## Ba₃WO₆ [Fm-3m, No. 225]
DD-r2SCANH with spin-orbit coupling results
smallest vertical gap relative to the band gap Eg, both from DD-r2SCANH: 0.04 eV

## Fe₄Ge(121) slab [I4/m, No. 87]
r2SCAN results
surface energy γ: 1.88 J m⁻²

## VZnAl₂ [P4/mmm, No. 123]
r2SCAN results
maximum local moment m_max: 1.66 μ_B
spontaneous magnetization: 0.00 T
absolute value of the spin polarization at EF: 0.00 %
FM stabilisation energy against the most favourable competing order: -39 meV per magnetic atom

## CsDyZnTe3 [Cmcm]
HSE06 results
remark: 4f levels left out
calculated smallest direct band-gap energy Eg,dir: 2.13 eV
measured: band gap 2.12 eV (approximate value)

## ZnSiF₆ [R-3, No. 148]
r2SCAN results
magnetization M: 0.00 Bohr magnetons per atom

## BaZnCl4 [Pnna]
HSE06 results
calculated electronic band gap: 6.17 eV

## Ti₄NbIn₃ [I4/mmm, No. 139]
r2SCAN+rVV10 results
magnetization M: 0.00 Bohr magnetons per atom

## Cu₂WO₅ [C2/m, No. 12]
r2SCAN+U results
remark: the magnetic order is undecided
magnetization M: 0.12 Bohr magnetons per atom

## BiMoO4 [Pna21]
HSE06 results
calculated smallest direct band-gap energy Eg,dir: 1.37 eV
calculated Eg (with SOC): 1.23 eV
density ρ: 7.42 g/cm^3
energy relative to the most stable decomposition products: 40 meV atom⁻¹

## rhombohedral LaWN₃
r2SCAN results
bulk modulus B0: 181 GPa

## huanzalaite (MgWO₄)
r2SCAN+U results
mean atomic volume: 10.9 Å³/atom
measured: volume 11.00 Å³/atom (diffraction)

## TlCuPSe3 [P21/c]
r2SCAN+rVV10 results
mean atomic volume: 24.6 Å³/atom
measured: volume 24.70 Å³/atom (175 K, diffraction)

## RuNbO4 [Cmmm]
r2SCAN, from the optical spectrum results
intraband plasma energy ħω_p: 2.80 eV

## KZnAs(0001) slab [P-6m2, No. 187]
r2SCAN+rVV10 results
ionization energy: 1.04 eV

## Mg₂ZnS₃ [Cc, No. 9]
r2SCAN results
bulk modulus B0: 65 GPa

## BaTeO₄ [Pbcn, No. 60]
r2SCAN results
calculated smallest direct band-gap energy Eg,dir: 3.12 eV